Computed values

compound & space group & case & experiment & method & remark & result \\
\hline
TaNb$_{2}$Te$_{6}$ & - & nanosheet & - & PBEsol & - & workfunction 4.7 eV \\
wurtzite indium phosphide & P6$_{3}$mc, no. 186 & - & InP (P63mc): band gap = 1.42 eV (nanostructure, 300 K, photoluminescence) & PBEsol & - & theoretical energy gap 0.4 eV \\
CdZnSn$_{2}$Sb$_{4}$ & Aem2, no. 39 & - & - & MACE-MPA-0 (machine-learned potential) & - & transverse wave speed c$_{T}$ in a polycrystalline solid 1.437 km/s; Debye temperature (elastic) 148.6 K \\
Cd4HgSe5 & P3m1 & - & - & PET-MAD-S 1.6 (machine-learned potential) & - & V/N 29 Å3/atom \\
Sr$_{2}$HfTiO$_{6}$ & Amm2, no. 38 & +1.2% uniaxial deformation along [100] & - & r2SCAN & - & energy relative to the unstrained structure 1.570 meV/atom; stress along the uniaxial loading direction (positive for tension) 3.334 GPa \\
Cu3Au-type Pt$_{3}$In & - & - & volume = 15.86 Å³/atom (diffraction) & SCAN & - & V/N 16 Å3/atom \\
FeCo$_{3}$PtNi$_{3}$ & P$\bar{4}$m2, no. 115 & - & - & PBE & - & V/N 12 Å3/atom \\
Nb$_{4}$CN$_{3}$ & Pm$\bar{3}$m, no. 221 & same cell size and shape as Hf$_{4}$CN$_{3}$ & - & PET-OMat-S (machine-learned potential) & - & polycrystalline shear modulus in the Voigt-Reuss-Hill approximation 102.0 GPa; polycrystalline Young's modulus (Hill) 265.3 GPa; C$_{11}$ 427.9 GPa; C$_{12}$ 117.2 GPa; C$_{44}$ 76.56 GPa; Poisson's ratio (Hill) 0.300 \\
GeTiO4 & F-43m & on the lattice of GeSiO4 & - & BLYP & doubtful & electron effective mass m* 0.74 mₑ \\
HgBi2 & P6/mmm & - & - & revTPSS & - & V/N 29 Å3/atom \\
CoNiO$_{2}$ & P2/m, no. 10 & -3% biaxial strain parallel to (010) & - & PBEsol & doubtful: the run may have ended in a false, metastable or unconverged electronic or spin state & electronic density of states near the Fermi level (within about 0.4 eV) 1.044 states/eV per atom \\
dicobalt silicide (Co$_{2}$Si) & P6$_{3}$/mmc, no. 194 & - & Co2Si (Pnma): volume = 10.89 Å³/atom (diffraction) & PET-OMat-S (machine-learned potential) & - & V/N 11 Å3/atom \\
zirconium titanate (ZrTiO$_{4}$) & Pmn2$_{1}$, no. 31 & +2% uniaxial deformation along [100] & - & PBE & - & first-shell Zr bond distance (max.) 2.096 Å; average strain perpendicular to the loading direction -0.660 % \\
Pt$_{7}$Au & Fm$\bar{3}$m, no. 225 & - & - & PET-OMat-S (machine-learned potential) & - & B$_{0}$ 234 GPa \\
beta-silicon carbide & - & +1% biaxial strain parallel to (001) & unstrained SiC (3C, F-43m): smallest direct gap = 5.8 eV (X5v-X1c critical point transition, assigned with band calculation, reflectivity) & MS2 & - & theoretical minimum vertical band gap 4.844 eV \\
Ba$_{3}$ZrHf$_{2}$O$_{9}$ & P4/mmm, no. 123 & under biaxial strain of +1% in the (001) plane, other dimensions fixed & - & PBEsol & - & total (electronic + ionic) dielectric constant 58 \\